Compound  Symmetry  Functional  Remark  Volume per atom [Å^3/atom]  experiment
MnCrAl<sub>2</sub>B<sub>2</sub>  #12  HSE06  -  11.1  -
CuCoS<sub>2</sub>  #166  PET-OMat-S (machine-learned potential)  -  16.2  -
CaPb<sub>4</sub>S<sub>5</sub>  #71  LDA  -  24.8  -
Pd<sub>2</sub>ZnIn  #225  PBEsol  -  15.5  -
VW  #227  MACE-MPA-0 (machine-learned potential)  -  15.0  -
Mn<sub>5</sub>Fe  #187  MEAM (force field)  -  12.5  -
RbNbI6  R-3  PBEsol  -  38.8  -
TiCu<sub>2</sub>Ni<sub>3</sub>  #44  SevenNet-l3i5 (machine-learned potential)  -  12.2  -
ZrTi<sub>2</sub>TaN  #123  r2SCAN  -  15.6  -
GeO<sub>2</sub>  #62  PBEsol  doubtful: it relaxed to a cell whose proportions differ from the given one's by over 8%  12.2  GeO2 (P42/mnm): volume = 9.26 Å³/atom (diffraction)
ordered NaSe<sub>0.5</sub>S<sub>0.5</sub>  #186  r2SCAN  -  23.6  -
Hf<sub>3</sub>Ir<sub>2</sub>RhAl<sub>3</sub>  #189  r2SCAN  -  16.9  -
AsSeCl  #11  r2SCAN+D3(BJ)  -  24.5  -
V2Sn2S3Se5  Cm  r2SCAN+D3(BJ)  doubtful  22.3  -
Sc5Si3  I4/mcm  r2SCAN+rVV10  -  19.1  -
Ni₂PdIrSi₂  P4mm, tetragonal  OFR2  -  12.3  -